Computed values

Within HSE03, a (010)-oriented surface of lead tin sulfide (Pb$_{3}$SnS$_{4}$) in #12 (4.1 Å slab) is found to have a calculated band gap of 2.03 eV.
aluminum indium antimonide (Al$_{2}$InSb$_{3}$) in #36 was studied in DFT-r2SCAN, where its arithmetic mean of the Voigt and Reuss shear moduli equals 28.60 GPa, its isotropic Young's modulus in the Voigt–Reuss–Hill (VRH) scheme equals 72.43 GPa, its mixing energy relative to InSb and AlSb in the P63mc structure equals -0.775 meV/atom, its Poisson's ratio (Voigt–Reuss–Hill average) equals 0.266, its H$_{V}$ (empirical estimate) equals 4.318 GPa and its aggregate compressional wave velocity V$_{P}$ equals 4.358 km s⁻¹.
niobium vanadium molybdenum silicide (NbV$_{3}$Mo$_{2}$Si$_{2}$) in #25 was studied in DFT-PBEsol, where its E$_{f}$ equals -0.48 eV atom⁻¹.
zirconium selenide (Zr$_{5}$Se$_{4}$) in #87 was studied in PET-MAD-S 1.6 (machine-learned potential) (remark: without LO-TO splitting), where its highest-frequency Γ mode without LO–TO splitting equals 223 cm^-1.
S-site N (N$_{\mathrm{S}}$) (site 2 of 3) in tantalum palladium sulfide (Ta$_{2}$PdS$_{6}$) in #12 (on 1 of 18 sublattice sites) was studied in rev-vdW-DF2, where its D(E) averaged from about 0.4 eV below to about 0.4 eV above E$_{F}$ equals 0.196 states/eV per atom.
The (100) surface of BaMnP in P4/nmm (5.7 Å film) was studied in HSE03 (remark: doubtful: it includes the strain energy of another functional's geometry), where its surface energy per unit area equals 0.72 J/m².
A neutral Rh antisite on the Ti site (Rh$_{\mathrm{Ti}}$) in intermetallic TiRhCu$_{2}$ in #123 (calculated in a cell of 32 atoms) was studied in DFT-r2SCAN, where its average outward movement of the atoms coordinating the defect site equals 0.003 Å and its maximum host-atom displacement Δr$_{max}$ equals 0.074 Å.
Within DFT-PBEsol, intermetallic Ag$_{3}$Au$_{2}$In in #1 is found to have an E$_{f}$ of -0.11 eV atom⁻¹.
Within DFT-HSE06, intermetallic Sr$_{2}$AgAl(010) in #11 (7.0 Å slab) is found to have a calculated band gap of 0.00 eV.
Within DFT (LDA), Si-site Bi (Bi$_{\mathrm{Si}}$) in Mg$_{2}$GeSiN$_{4}$ in #31 (on 1 of 4 sublattice sites) (remark: doubtful: it includes the strain energy of another functional's geometry) is found to have a ΔE$_{sub}$ of 6.92 eV.
Cu$_{4}$Al$_{3}$GaSe$_{2}$Te$_{6}$ in #1 was studied in DFT-r2SCAN (remark: doubtful: the gap is so narrow that the bands may be inverted), where its conduction-band effective mass equals 0.13 m0.
Within MACE-MPA-0 (machine-learned potential), Sn substituting for Ga (site 2 of 3) in Ga3AlBAs5 in Cm (1 in 15) is found to have a ΔE$_{sub}$ of 0.81 eV.
A two-dimensional crystal of VSnSSe$_{3}$ in #6 (1L) was studied in BEEF-vdW, where its cleavage energy E$_{cl}$ equals 0.21 J/m².
Within DFT-PBEsol, a neutral Se vacancy (next to 4 Cu) in Cu4TeSe5 in Pmmn (40-atom cell) is found to have a D(E) averaged from about 0.4 eV below to about 0.4 eV above E$_{F}$ of 0.500 states/eV per atom.
Within r2SCAN+rVV10, 1T-NbSe$_{2}$ is found to have an a of 3.489 Å and a cell length c of 6.286 Å. In the lab, NbSe2 (P-3m1) shows a = 3.53, c = 6.29 Å (1T).
Within r2SCAN+D3(BJ), P-site Ge (Ge$_{\mathrm{P}}$) in CsNaPH in #156 (x_Ge = 25%) (remark: doubtful: the cells may differ in a second way, such as a distortion that only some of them made, so their differences needn't come from the stated change) is found to have a calculated HOMO-LUMO energy gap ΔE$_{HL}$ of 0.164 eV.
Within DFT-r2SCAN, intermetallic PdNi$_{4}$Cu$_{4}$(001) in #139 (3.5 Å slab) (remark: doubtful) is found to have a D(E) averaged from about 0.2 eV below to about 0.2 eV above E$_{F}$ of 0.551 states/eV per atom and a spin polarisation near the Fermi level of -33.75 %.
The neutral Al vacancy (V$_{\mathrm{Al}}$) (8-fold site) in intermetallic Ni$_{3}$Cu$_{3}$Al$_{2}$ in #160 (32-site supercell, all Δμ = 0 relative to the elemental phases) was studied in DFT-PBEsol, where its formation energy E$_{f}$ equals 2.32 eV.
Within DFT (LDA), vanadium gold sulfide (V$_{2}$AuS$_{4}$) in #44 is found to have a D(E) averaged from about 0.4 eV below to about 0.4 eV above E$_{F}$ of 0.599 states/eV per atom.
Within DFT-PBEsol, C-site Si (Si$_{\mathrm{C}}$) (site 4 of 7) in hafnium zirconium carbide (Hf$_{4}$Zr$_{3}$C$_{7}$) in #8 (on 1 of 21 sublattice sites) (remark: doubtful: the cell isn't fully relaxed) is found to have a ΔE$_{sub}$ of 2.44 eV.
Within DFT-PBEsol, Ba$_{2}$Mg$_{2}$AsPH$_{2}$ in #157 is found to have a conduction-band effective mass of 0.29 m0.
Within r2SCAN+SOC, intermetallic SrPdAuSn$_{2}$(100) in #129 (4.7 Å slab) (remark: doubtful) is found to have a D(E) averaged from about 0.2 eV below to about 0.2 eV above E$_{F}$ of 0.620 states/eV per atom.
Li$_{2}$TeS$_{3}$ in #14 was studied in DFT-HSE06 (remark: doubtful: the result may owe much to the strain of another method's geometry), where its calculated minimum direct band gap equals 1.470 eV. Experiment gives it an optical gap of 1.95 eV (at an unstated temperature, from the optical absorption spectrum).
Within HISS, a two-dimensional crystal of Sn$_{3}$S$_{4}$Se$_{2}$ in #146 (thickness of 2 layers) is found to have a conduction-band effective mass of 0.34 m0.